At the PET-OMat-S (machine-learned potential) level, Hg2Cd3STe4 in R3m shows a volume of 34.5 A^3/atom. According to DFT-r2SCAN, PbZn2Hf3 in P4/mmm has a volume of 19.6 A^3/atom. At the DFT-HSE06 level, Sn3CaGeO9 in C2 shows a volume of 14.4 A^3/atom. According to DFT-PBEsol, Sr3Rh4Zn2 in C2/m has a volume of 21.7 A^3/atom. At the DFT-r2SCAN level, NiTi in Cmcm shows a volume of 13.5 A^3/atom. As measured, NiTi (P21/m) has a volume of 13.64 Å³/atom (diffraction). According to PET-MAD-S 1.6 (machine-learned potential), Mg2TiCuZn2CdSi2 in Amm2 has a volume of 16.3 A^3/atom. At the DFT-r2SCAN level, Nb2Ir6Al3Si in I4mm shows a volume of 14.1 A^3/atom. At the MACE-MPA-0+D3(BJ) (machine-learned potential) level, Na2ZnTiSSe3 in Cm shows a volume of 23.7 A^3/atom. According to MACE-MPA-0 (machine-learned potential), Hf3WY3N8 in R-3m has a volume of 13.2 A^3/atom. According to DFT-PBEsol, In4AgCuAu in P1 has a volume of 20.8 A^3/atom. According to DFT-PBEsol, ordered Ba0.5Sr0.5O in P-6m2 has a volume of 18.2 A^3/atom. According to TM, BiCdO3 in R3 has a volume of 14.5 A^3/atom. According to vdW-DF, SnHf2Ca3N6 in C2/m has a volume of 13.8 A^3/atom. At the vdW-DF3-opt2 level, Pd3Mo in I4/mmm shows a volume of 14.8 A^3/atom. At the PET-OMat-S (machine-learned potential) level, In2Ag2MgSr in P-3m1 shows a volume of 25.5 A^3/atom. According to MS-PBEl, rhombohedral LaFeO3 in R-3c has a volume of 12.3 A^3/atom. Experiment gives LaFeO3 (Pnma) a volume of 12.14 Å³/atom (275 K, diffraction). According to DFT-PBEsol, Au2Ag4Pd3Mn2 in C2/m has a volume of 15.6 A^3/atom. According to MACE-MPA-0 (machine-learned potential), BaFeP in P4/nmm has a volume of 25.1 A^3/atom. At the DFT-PBEsol level, BaSrZr2O6 in Imm2 shows a volume of 14.2 A^3/atom. According to DFT-PBEsol, RbSeS2 in P1 has a volume of 29.0 A^3/atom. At the DFT-r2SCAN level, BaVNiAs2 in I-4m2 shows a volume of 21.2 A^3/atom. According to DFT-r2SCAN, Pt5V4Nb in P4/mmm has a volume of 14.4 A^3/atom. According to DFT-r2SCAN, AlZn4Ti5 in P4/mmm has a volume of 15.5 A^3/atom. According to DFT-r2SCAN, Na2H4InO4Cl in P4/nmm has a volume of 13.0 A^3/atom.